Calculated properties

[DFT (r2SCAN)] Nb4TaSi3 (I4/mcm): formation enthalpy = -0.74 eV atom⁻¹
[hybrid DFT (HSE06)] AgRb2PS4 (P-1): theoretical minimum direct band gap = 3.52 eV; vs expt.: band gap = 2.6 eV (298 K, diffuse reflectance)